Computed values

r²SCAN+D3(BJ)-ATM run on 8H-SiC (P63mc, no. 186), +3% uniaxial strain parallel to [1-100] finished: volume = 10.5 Å3/atom [experiment: unstrained SiC (8-layer polytype, P63mc): volume 10.34 Å³/atom (diffraction)]
MS0 run on trigonal TaCo2As2 (P-3m1, no. 164) finished: volume = 14.4 Å3/atom